Computed values

Compound & Space group & System & measured & Functional & Remark & Volume [Å³/atom] \\
\hline
hydrophilite (calcium chloride) & - & - & volume 28.09 Å³/atom (diffraction) & r2SCAN+D3(BJ)-ATM & - & 27.5 \\
BaSrTi$_2$O$_6$ (BST50) & P4/mmm & - & - & DFT-PBE & - & 12.6 \\
Ca$_2$ZrTiO$_6$ & P4mm & - & - & DFT-PBEsol & - & 12.8 \\
L12 CoNi$_3$ & Pm$\bar{3}$m & - & - & DFT-r2SCAN & - & 10.6 \\
BiMnO$_3$ (bismuth manganite) & R3 & - & - & DFT-PBE & not the ground state & 12.6 \\
TiOsP & P$\bar{6}$2m & -1% (10$\bar{1}$0) biaxial strain & - & DFT-r2SCAN & - & 13.7 \\
MnP-type molybdenum monoarsenide & - & - & - & DFT-PBE & - & 16.5 \\
AlB2-type vanadium diboride & P6/mmm & -3% (0001) biaxial strain & unstrained VB2 (P6/mmm): volume 7.93 Å³/atom (295 K, diffraction) & DFT-r2SCAN & - & 7.4 \\
6H-silicon carbide & P6$_3$mc & input structure in space group P63mc & volume 10.36 Å³/atom (6-layer polytype, diffraction) & PBEsol+D3(BJ) & - & 10.2 \\
α-Ti & P63/mmc & - & volume 17.64 Å³/atom (diffraction) & EAM (force field) & - & 17.9 \\
NaBiSe$_2$ & P4/mmm & - & - & PET-OMat-S (machine-learned potential) & - & 26.4 \\
TiSiCSn & Pmm2 & - & - & vdW-DF-cx & - & 17.4 \\